Calculated properties

## V2BrCl3 (#12)
r2SCAN+U+rVV10 results
E_form: -1.51 eV per atom

## Bi2GeO5 (Cm)
r2SCAN results
atomic volume: 16.3 A^3/atom
measured: Bi2GeO5 (Cmc21): volume 14.46 Å³/atom (diffraction)

## Cs2Pu3O14Se2 (#2)
r2SCAN results
magnitude of the spin contribution to the plutonium magnetic moment in the presence of SOC: 1.55 μ_B
total spin magnetization with SOC: 5.62 μB per formula unit

## Al3AgCs2F12 (#166)
HSE06 results
calculated band-gap energy: 5.79 eV